DFT results

Ru8Nb [I4/mmm] / PET-MAD-S 1.6 (machine-learned potential) / compression modulus 248 GPa
C12H36Cl12O6S6Tc3 [P-1] / rVV10 (remark: doubtful) / electron effective mass 9.04 m_0
NbBaS3 [Pm-3m] / PBEsol / formation energy -1.54 eV atom⁻¹
ScPd2Ga4 [R-3m], +2% uniaxial strain along [11-20] / AM05 / electronic DOS in a window of about ±0.2 eV centered on the Fermi energy 0.345 states/eV per atom
AsNO [Cc], using the PNO cell parameters / DD-r2SCANH / calculated band gap Eg 5.36 eV
TiNb2HfO8 [P2/m] / WC / electronic DOS in a window of about ±0.4 eV centered on the Fermi energy 0.506 states/eV per atom / spin polarisation in the vicinity of the Fermi level 24.14 % / max. atomic spin moment ms 0.400 μ_B
Sr4OSe3 [P4/mmm] / HSE06 / calculated lowest direct bandgap 2.632 eV
GaAgU [P6_3/mmc] / HSE06 / formation energy -0.32 eV atom⁻¹
Mn3GeTe4 [I-42m] / PET-OMat-S (machine-learned potential) (remark: not the ground state; without LO-TO splitting) / top zone-centre optical mode 181 cm⁻¹
GaFeU [P-62m] / r2SCAN (remark: doubtful) / mean atomic volume 17.1 Å^3/atom
sodium selenate (Na2SeO4) [Cmcm], ε_[010] = -0.75%, uniaxial / HSE06@PBE / calculated lowest direct bandgap 5.672 eV
ZrHf2Se3Te3 [P3m1] / HSE06 (remark: doubtful: it includes the strain energy of another functional's geometry) / formation energy -1.28 eV atom⁻¹
ZnAu2GeS4 [Pmn2_1] / HSE06 / electron effective mass 0.39 m_0
fluorite-type In2Au, +3% equibiaxial strain in (110) / PET-MAD-S 1.6 (machine-learned potential) / total energy per atom referenced to zero strain 8.153 meV per atom / mean in-plane normal stress in the tension-positive convention 1.762 GPa
ReNb3S8 [P-6m2] / MACE-MPA-0 (machine-learned potential) (remark: doubtful: it includes the strain energy of another functional's geometry) / formation energy -0.83 eV atom⁻¹
VMnInF6 [P312] / rMS-RPBEl / magnetization M 0.78 Bohr magnetons per atom
Sn2Zn2Sr [P2_1/m] / LDA (VWN) / electronic DOS in a window of about ±0.2 eV centered on the Fermi energy 0.197 states/eV per atom
NbKRb2O4 [I-42m] / AM05 / electron effective mass 0.61 m_0
InBa2P2 [Cmc2_1] / PET-OMat-S (machine-learned potential) / mean atomic volume 32.8 Å^3/atom
HgZn4S2Te3 [Cm] / r2SCAN / formation energy -0.58 eV atom⁻¹
C12H12O4 [C2/m], under 4.5 GPa pressure / r2SCAN+D4 / mean atomic volume 7.3 Å^3/atom; vs experimental value: C12H12O4 (C2/m) at ambient pressure: volume = 9.20 Å³/atom (293 K, diffraction)
TaCsBr3 [P6_3/mmc] / r2SCAN (remark: doubtful: the k-mesh, or the interpolation on it, may be too coarse) / electronic DOS in a window of about ±0.2 eV centered on the Fermi energy 0.295 states/eV per atom
Ni5Ir [P-62m], -0.75% equibiaxial strain in (0001) / PBEsol / electronic DOS in a window of about ±0.2 eV centered on the Fermi energy 1.609 states/eV per atom / spin polarisation in the vicinity of the Fermi level -49.37 % / max. atomic spin moment ms 0.682 μ_B / magnetocrystalline anisotropy per atom (positive favours an easy axis over an easy plane) 0.516 meV per atom / MCA energy density (+ easy axis, − easy plane) 7.509 MJ/m³ / M_orb for the most magnetic atomic species -0.021 μ_B
CuInTe2 [I-42d], -2.25% uniaxial strain along [001], other dimensions held / r2SCAN0 / calculated band gap Eg 1.91 eV; vs experimental value: unstrained CuInTe2 (I-42d): band gap = 1.06 eV